Simulation summary

| Formula | Symmetry | System | Theory | Remark | Result | experiment |
|---|---|---|---|---|---|---|
| trigonal GaLiOTe | P3m1, no. 156 | - | SevenNet-l3i5 (machine-learned potential) | without LO-TO splitting | highest-frequency Γ mode without LO–TO splitting 483 cm⁻¹ | - |
| orthorhombic Hf2N4VZr | Cmmm, no. 65 | lattice fixed to that of Hf2ZrNbN4 | PBEsol | - | net spin moment 0.14 Bohr magnetons per atom | - |
| L12 PdCu3 | Pm-3m | started as Pm-3m | MEAM (force field) | - | volume 12.0 Å³/atom | volume 12.56 Å³/atom (diffraction) |
| double perovskite O6Sr2WZn | P2_1/c, no. 14 | uniaxial [010] strain of +1.5% | PBEsol | - | computed band gap 2.99 eV | - |
| Zr6GaAl5 | C2/m | - | PET-OMAD-S (machine-learned potential) | - | minimum optical phonon frequency ω_min at the Γ point (imaginary modes negative) 61.30 cm⁻¹ | - |
| trigonal N2TaTi | P3m1, no. 156 | +1.6% isotropic strain within the (0001) plane | r²SCAN | - | DOS within ~0.2 eV of E_F 0.645 states/eV per atom; mean Fermi velocity ⟨v_F⟩ 2.966 10⁵ m/s; energy relative to the unstrained structure 5.269 meV per atom; average in-plane stress (tensile positive) 4.367 GPa | - |
| Sc3BN4 | P3m1 | - | PBE | - | volume 12.7 Å³/atom | - |
| S2W | - | ultrathin sheet | HSE06 | - | computed band gap 2.26 eV | - |